Calculated properties

crystal  space group  system  lab value  method  remark  result
rock-salt TaC  Fm-3m, cubic  -  -  PET-OMat-S (machine-learned potential)  without LO-TO splitting  top zone-centre optical mode 518 1/cm
In2AlGaO6  Imm2  -  -  MACE-MPA-0 (machine-learned potential)  -  atomic volume 16 Å^3/atom
CoAgAs4  P21/c  -  -  PBE  -  calculated band-gap energy 0.0 eV
rhombohedral InGa3P4  R3m, rhombohedral  uniaxially strained by +1.2% along [1-100]  -  PET-OMat-S (machine-learned potential)  -  atomic volume 22 Å^3/atom
orthorhombic GaSb  Pmmn, orthorhombic  -  -  PBE  -  atomic volume 24 Å^3/atom
hexagonal Mg3Si  P63/m, hexagonal  -  -  PET-OMat-S (machine-learned potential)  -  atomic volume 21 Å^3/atom
hexagonal FeCo9  P-6m2, hexagonal  external pressure of 6 GPa  -  WC  -  DOS near EF (about ±0.2 eV) 0.977 states/eV per atom; spin polarization around the Fermi energy -49.11 %; largest local spin magnetic moment μ_spin 2.103 μB
orthorhombic AuSi2N3  Cmc21, orthorhombic  -  -  r²SCAN  -  largest Si–ligand distance in the first coordination shell 1.783 angstrom
cubic SrTl  Pm-3m, cubic  -  -  PBEsol  -  calculated band-gap energy 0.0 eV
rhombohedral AgFeC2O6  R-3, rhombohedral  uniaxially strained by -1% along [0001]  -  PET-OMat-S (machine-learned potential)  not the ground state  minimum optical phonon frequency ω_min at the Γ point (imaginary modes negative) 96.78 1/cm
TiWN  P4/nmm  -  -  r²SCAN  -  atomic volume 12 Å^3/atom
TaCo2P  I41/amd  -  -  PBE  -  unit-cell edge length a 3.533 angstrom; cell length c 31.45 angstrom
orthorhombic MgGeO2  Cmc21, orthorhombic  -  -  r²SCAN+rVV10  -  harmonic average of the effective mass of holes over crystal directions 1.018 m_0
rhombohedral GaVCGe  R3m, rhombohedral  -  -  PBEsol  -  unit-cell edge length a 3.217 angstrom; mass per unit volume 5.630 g/cm^3; mean nearest-neighbour distance 2.018 angstrom
monoclinic Sc2O3  -  -  density 4.163 g/cm³ (monoclinic)  PBEsol  -  unit-cell edge length a 13.18 angstrom; b-axis length 3.185 angstrom; cell length c 7.976 angstrom; mass per unit volume 4.177 g/cm^3; mean nearest-neighbour distance 2.067 angstrom; β (conventional cell) 100.6 °
Fe2PtPd3Ni6  Pmm2  -  -  LDA  -  DOS near EF (about ±0.4 eV) 1.146 states/eV per atom; spin polarization around the Fermi energy -54.68 %; largest local spin magnetic moment μ_spin 3.029 μB
PbBi2Te4  I-4m2  at 3 GPa  PbBi2Te4 (trigonal, R-3m) at ambient pressure: density 7.92 g/cm³  PBE  -  unit-cell edge length a 6.249 angstrom; cell length c 12.37 angstrom; mass per unit volume 7.803 g/cm^3; mean nearest-neighbour distance 3.093 angstrom; shortest Te–X distance (X in the first shell) 3.050 angstrom; largest Te–ligand distance in the first coordination shell 3.185 angstrom
monoclinic YLuTa2O8  P2, monoclinic  -  -  MACE-MPA-0+D3(BJ) (machine-learned potential)  without LO-TO splitting  top zone-centre optical mode 792 1/cm
monoclinic In2GaAlN4  Pm, monoclinic  uniaxially strained by +1% along [001]  -  HSE06@PBE  -  calculated direct band gap 1.698 eV
rhombohedral GeBi2Te4  R-3m, rhombohedral  external pressure of 4.5 GPa  -  PBE  doubtful: the gap is so narrow that the bands may be inverted  harmonic average of the effective mass of holes over crystal directions 0.027 m_0
hexagonal LiBaAs  P-6m2, hexagonal  ε_biax = +2.4% in the (0001) plane, all other strains zero  -  GW (G0W0 from PBEsol)  -  calculated direct band gap 1.000 eV
Mg10TlIn  C2  -2.4% biaxial strain in the (001) plane  -  PBEsol  -  DOS near EF (about ±0.4 eV) 0.381 states/eV per atom; avg. in-plane stress (+ = tension) -1.742 GPa
tetragonal La2Pt3Pd3  P-4m2, tetragonal  (100) plane strained biaxially by -1%  -  PBEsol  doubtful  DOS near EF (about ±0.2 eV) 0.514 states/eV per atom
orthorhombic WRe7  Pmmm, orthorhombic  -  -  PW91  -  calculated band-gap energy 0.0 eV
cubic Sr2ZnWO6  Fm-3m, cubic  -  Sr2ZnWO6 (P21/c): highest zone-centre phonon 855 cm⁻¹ (powder, Raman)  PET-OMat-S (machine-learned potential)  without LO-TO splitting  top zone-centre optical mode 830 1/cm
trigonal Ga2AlP3  P3m1, trigonal  -  -  PBE0@PBE  -  calculated direct band gap 3.530 eV
trigonal Ga2Al4N3Sb3  P3m1, trigonal  external pressure of 1.5 GPa  -  r²SCAN+rVV10  -  volume strain εV -2.095 %
hexagonal LaYRh6Sn4  P6/mmm, hexagonal  -  -  PBE  doubtful  DOS near EF (about ±0.4 eV) 0.379 states/eV per atom
orthorhombic CuBiSeCl2  Cmcm, orthorhombic  -  -  optB88-vdW  -  conduction-band effective mass 0.35 m_0
SnCuO2  -  isolated sheet, uniaxially strained in-plane by +1.2%, normal to a shortest lattice vector  -  PBE  -  2D uniaxial stress σ (positive in tension) 0.622 N/m
cubic perovskite SrFeO3  Pm-3m  spins ferromagnetic  SrFeO3 (perovskite, Pm-3m): ordered moment 2.7 μB (for Fe, 77 K, helical spin structure)  r²SCAN  -  DOS near EF (about ±0.4 eV) 0.155 states/eV per atom; spin polarization around the Fermi energy 19.56 %; largest local spin magnetic moment μ_spin 3.399 μB
rhombohedral In3GaO6  R3, rhombohedral  -  -  r²SCAN  -  calculated direct band gap 2.107 eV